Computed values

Within revPBE, TaSbS$_{2}$ (space group P$\bar{6}$m2, #187) is found to have a N(E) within ~0.2 eV of E$_{F}$ of 0.288 states/eV per atom.
Within r2SCAN meta-GGA, hexagonal palladium monotelluride is found to have a N(E) within ~0.2 eV of E$_{F}$ of 0.491 states/eV per atom, a Fermi velocity averaged over the Fermi surface of 5.917 10⁵ m/s, a Drude plasma energy ħω_p averaged over directions of 5.634 eV, an in-plane Drude plasma frequency of 5.088 eV, an unscreened plasma frequency along c of 6.592 eV and a direction-averaged resistivity scaling figure of merit (ρ$_{0λ}$) of 10.45 10⁻¹⁶ Ω m².
Within DFT (PBE), MgCuO2 (space group P-4m2) (remark: doubtful: a missing or small moment may come from starting with too little spin, or none) is found to have a N(E) within ~0.2 eV of E$_{F}$ of 0.977 states/eV per atom, a Fermi velocity averaged over the Fermi surface of 1.320 10⁵ m/s and a largest local spin magnetic moment μ$_{spin}$ of 0.000 Bohr magnetons.
CaF2-type nickel disilicide (pressure: 20 GPa) was studied in DFT-LDA, where its N(E) within ~0.2 eV of E$_{F}$ equals 0.280 states/eV per atom and its Fermi velocity averaged over the Fermi surface equals 6.100 10⁵ m/s.
In experiments on Ca (Fm-3m), the shear modulus is 7.36 GPa (fcc, 298 K, annealed), the Young's modulus is 19.5 GPa, the C11 is 22.8 GPa (single crystal) and the C12 is 16 GPa (single crystal). Within DFT (PBEsol), fcc calcium (space group Fm$\bar{3}$m, #225) is found to have a N(E) within ~0.2 eV of E$_{F}$ of 1.245 states/eV per atom, a Fermi velocity averaged over the Fermi surface of 3.530 10⁵ m/s, an isotropic shear modulus μ (Hill approximation) of 8.21 GPa, a VRH Young's modulus of 21.37 GPa, an elastic constant C$_{11}$ of 22.88 GPa and an elastic constant C$_{12}$ of 15.52 GPa.
epsilon-Ti2N (space group P42/mnm) was studied in r2SCAN+SOC, where its N(E) within ~0.2 eV of E$_{F}$ equals 0.452 states/eV per atom.
Within r2SCAN meta-GGA, LiCu$_{2}$Ge (space group Fm$\bar{3}$m, #225) is found to have a N(E) within ~0.2 eV of E$_{F}$ of 0.224 states/eV per atom and a Fermi velocity averaged over the Fermi surface of 11.08 10⁵ m/s.
SrMgSi (space group P$\bar{6}$m2, #187) was studied in DFT (PBE), where its N(E) within ~0.2 eV of E$_{F}$ equals 0.510 states/eV per atom and its Fermi velocity averaged over the Fermi surface equals 2.779 10⁵ m/s.
Within r2SCAN meta-GGA, YTe (space group P-6m2) is found to have a N(E) within ~0.2 eV of E$_{F}$ of 1.285 states/eV per atom, a Fermi velocity averaged over the Fermi surface of 2.811 10⁵ m/s, a Drude plasma energy ħω_p averaged over directions of 3.679 eV, an in-plane Drude plasma frequency of 3.786 eV, an unscreened plasma frequency along c of 3.456 eV and a direction-averaged resistivity scaling figure of merit (ρ$_{0λ}$) of 13.02 10⁻¹⁶ Ω m².
AuAg$_{2}$Sb (space group P$\bar{3}$m1, #164) was studied in PBEsol+D3(BJ), where its N(E) within ~0.2 eV of E$_{F}$ equals 0.319 states/eV per atom and its Fermi velocity averaged over the Fermi surface equals 10.05 10⁵ m/s.
Ti2CuAl (space group P3m1) was studied in PBE+rVV10L, where its N(E) within ~0.2 eV of E$_{F}$ equals 0.582 states/eV per atom and its Fermi velocity averaged over the Fermi surface equals 2.650 10⁵ m/s.
Within DFT-LDA, NaCl-type scandium arsenide is found to have a N(E) within ~0.2 eV of E$_{F}$ of 0.139 states/eV per atom, an isotropic shear modulus μ (Hill approximation) of 60.86 GPa, a VRH Young's modulus of 151.8 GPa, an elastic constant C$_{11}$ of 233.4 GPa, an elastic constant C$_{12}$ of 33.22 GPa and an elastic constant C$_{44}$ of 43.11 GPa.
When unstrained Cu (Fm-3m) is measured, the plasma energy is 9.3 eV (optical constants), the plasma energy is 8.4 eV (300 K, infrared Drude fit) and the plasma energy is 8.76 eV (Drude fit to optical data). Within DFT (PBE), fcc copper (under uniaxial strain of +3% in the [111] direction) is found to have a N(E) within ~0.2 eV of E$_{F}$ of 0.294 states/eV per atom, a Fermi velocity averaged over the Fermi surface of 11.23 10⁵ m/s, a Drude plasma energy ħω_p averaged over directions of 9.023 eV, an in-plane Drude plasma frequency of 9.044 eV, an unscreened plasma frequency along c of 8.980 eV and a direction-averaged resistivity scaling figure of merit (ρ$_{0λ}$) of 6.830 10⁻¹⁶ Ω m².
Within DFT (PBEsol), rock-salt YS (space group Fm-3m) (-0.8% biaxial strain in the (001) plane) is found to have a N(E) within ~0.2 eV of E$_{F}$ of 0.428 states/eV per atom, a Fermi velocity averaged over the Fermi surface of 9.117 10⁵ m/s, a Drude plasma energy ħω_p averaged over directions of 7.058 eV, an in-plane Drude plasma frequency of 7.083 eV, an unscreened plasma frequency along c of 7.006 eV and a direction-averaged resistivity scaling figure of merit (ρ$_{0λ}$) of 9.595 10⁻¹⁶ Ω m².
HfTaNb$_{2}$C$_{4}$ (space group I$\bar{4}$m2, #119) was studied in DFT (PBEsol), where its N(E) within ~0.2 eV of E$_{F}$ equals 0.305 states/eV per atom, its isotropic shear modulus μ (Hill approximation) equals 223.4 GPa, its VRH Young's modulus equals 540.0 GPa, its elastic constant C$_{11}$ equals 703.5 GPa, its elastic constant C$_{12}$ equals 107.8 GPa and its elastic constant C$_{13}$ equals 111.7 GPa.
rock salt niobium carbide was studied in WC, where its N(E) within ~0.2 eV of E$_{F}$ equals 0.362 states/eV per atom, its Fermi velocity averaged over the Fermi surface equals 8.177 10⁵ m/s, its Drude plasma energy ħω_p averaged over directions equals 7.581 eV and its direction-averaged resistivity scaling figure of merit (ρ$_{0λ}$) equals 7.064 10⁻¹⁶ Ω m².
Within DFT (PBE), NiAs-type scandium monotelluride (under uniaxial strain of +2.4% in the [0001] direction) is found to have a N(E) within ~0.2 eV of E$_{F}$ of 0.851 states/eV per atom, a Fermi velocity averaged over the Fermi surface of 3.202 10⁵ m/s, an E$_{strained}$ − E$_{unstrained}$ of 2.277 meV per atom and a tension-positive uniaxial stress of 1.127 GPa.
Within r2SCAN meta-GGA, MoGeSi (space group P4/nmm, #129) is found to have a N(E) within ~0.2 eV of E$_{F}$ of 0.088 states/eV per atom, an isotropic shear modulus μ (Hill approximation) of 169.1 GPa, a VRH Young's modulus of 392.8 GPa, an elastic constant C$_{11}$ of 373.0 GPa, an elastic constant C$_{12}$ of 110.6 GPa and an elastic constant C$_{13}$ of 86.68 GPa.
Experiment gives Ir (Fm-3m) a product of resistivity and mean free path of 3.8 10⁻¹⁶ Ω m² (film, 295 K, by Fuchs' model, Fuchs-Sondheimer fit of resistivity against thickness). fcc iridium (space group Fm$\bar{3}$m, #225) was studied in DFT (PBE), where its N(E) within ~0.2 eV of E$_{F}$ equals 0.960 states/eV per atom, its Fermi velocity averaged over the Fermi surface equals 7.581 10⁵ m/s, its Drude plasma energy ħω_p averaged over directions equals 10.39 eV and its direction-averaged resistivity scaling figure of merit (ρ$_{0λ}$) equals 3.737 10⁻¹⁶ Ω m².
WV$_{2}$ (space group Fd$\bar{3}$m, #227) was studied in DFT (PBEsol), where its N(E) within ~0.2 eV of E$_{F}$ equals 0.538 states/eV per atom, its isotropic shear modulus μ (Hill approximation) equals 100.4 GPa, its VRH Young's modulus equals 265.7 GPa, its elastic constant C$_{11}$ equals 393.4 GPa, its elastic constant C$_{12}$ equals 179.4 GPa and its elastic constant C$_{44}$ equals 96.22 GPa.
Within DFT (PBE), β-brass (CuZn) (space group Pm$\bar{3}$m, #221) ((111) in-plane biaxial strain of +2%, no out-of-plane cell relaxation) is found to have a N(E) within ~0.2 eV of E$_{F}$ of 0.259 states/eV per atom, a Fermi velocity averaged over the Fermi surface of 13.24 10⁵ m/s, a Drude plasma energy ħω_p averaged over directions of 9.447 eV, an in-plane Drude plasma frequency of 9.448 eV, an unscreened plasma frequency along c of 9.445 eV and a direction-averaged resistivity scaling figure of merit (ρ$_{0λ}$) of 7.455 10⁻¹⁶ Ω m².
D022 tantalum trialuminide (pressure: 6 GPa) was studied in rev-vdW-DF2, where its N(E) within ~0.2 eV of E$_{F}$ equals 0.144 states/eV per atom.
Within DFT-LDA, Nb$_{2}$HfCN$_{2}$ (space group I4/mmm, #139) is found to have a N(E) within ~0.2 eV of E$_{F}$ of 0.388 states/eV per atom.
CoTe (cobalt(II) telluride) (space group P6$_{3}$/mmc, #194) was studied in r2SCAN meta-GGA (remark: doubtful), where its N(E) within ~0.2 eV of E$_{F}$ equals 0.716 states/eV per atom, its Fermi velocity averaged over the Fermi surface equals 3.269 10⁵ m/s, its Drude plasma energy ħω_p averaged over directions equals 4.576 eV and its unscreened plasma frequency along c equals 5.090 eV.
Within r2SCAN meta-GGA, MoPt$_{2}$ (space group Immm, #71) is found to have a N(E) within ~0.2 eV of E$_{F}$ of 0.594 states/eV per atom and a Fermi velocity averaged over the Fermi surface of 5.527 10⁵ m/s.
When TiB2 (P6/mmm) is measured, the shear modulus is 241 GPa (ceramic, ultrasonic velocity), the Young's modulus is 565 GPa (polycrystal, 293 K, evaluated trend of published measurements), the C11 is 654.4 GPa (single crystal, 300 K), the C12 is 48 GPa (single crystal, dynamic resonance) and the C13 is 93 GPa (single crystal, dynamic resonance). hexagonal titanium diboride was studied in DFT (PBEsol), where its N(E) within ~0.2 eV of E$_{F}$ equals 0.125 states/eV per atom, its isotropic shear modulus μ (Hill approximation) equals 269.6 GPa, its VRH Young's modulus equals 604.2 GPa, its elastic constant C$_{11}$ equals 675.9 GPa, its elastic constant C$_{12}$ equals 71.19 GPa and its elastic constant C$_{13}$ equals 110.8 GPa.
CsBi (space group P4/mmm, #123) was studied in DFT (PBEsol), where its N(E) within ~0.2 eV of E$_{F}$ equals 0.434 states/eV per atom, its Fermi velocity averaged over the Fermi surface equals 8.787 10⁵ m/s, its isotropic shear modulus μ (Hill approximation) equals 19.95 GPa, its VRH Young's modulus equals 47.29 GPa, its elastic constant C$_{11}$ equals 57.77 GPa and its elastic constant C$_{12}$ equals 0.26 GPa.
NiCoSi2 (space group P4/mmm) was studied in DFT (PBE), where its N(E) within ~0.2 eV of E$_{F}$ equals 0.560 states/eV per atom and its Fermi velocity averaged over the Fermi surface equals 3.917 10⁵ m/s.
antiperovskite Ti$_{3}$AlC ((001) in-plane biaxial strain of -2.25%, no out-of-plane cell relaxation) was studied in r2SCAN meta-GGA, where its N(E) within ~0.2 eV of E$_{F}$ equals 0.544 states/eV per atom, its Drude plasma energy ħω_p averaged over directions equals 3.280 eV, its in-plane Drude plasma frequency equals 3.164 eV, its unscreened plasma frequency along c equals 3.501 eV, its direction-averaged resistivity scaling figure of merit (ρ$_{0λ}$) equals 15.61 10⁻¹⁶ Ω m² and its product of resistivity and electron mean free path in the ab plane equals 16.66 10⁻¹⁶ Ω m².
When Na (Im-3m) at ambient pressure is measured, the plasma energy is 5.91 eV (from optical plasma edge, core polarisation neglected). body-centered cubic sodium (pressure: 4 GPa) was studied in DFT (PBEsol), where its N(E) within ~0.2 eV of E$_{F}$ equals 0.389 states/eV per atom, its Fermi velocity averaged over the Fermi surface equals 11.38 10⁵ m/s, its Drude plasma energy ħω_p averaged over directions equals 6.912 eV and its direction-averaged resistivity scaling figure of merit (ρ$_{0λ}$) equals 11.40 10⁻¹⁶ Ω m².
Nb$_{2}$Zr$_{2}$CN (space group P4mm, #99) was studied in r2SCAN meta-GGA, where its N(E) within ~0.2 eV of E$_{F}$ equals 0.579 states/eV per atom.
Within r2SCAN+SOC, L12 Pt$_{3}$Sn (under biaxial strain of +2% in the (001) plane) is found to have a N(E) within ~0.2 eV of E$_{F}$ of 0.277 states/eV per atom, a Fermi velocity averaged over the Fermi surface of 2.912 10⁵ m/s, an E$_{strained}$ − E$_{unstrained}$ of 9.241 meV per atom and a mean biaxial stress (tension positive) of 4.382 GPa.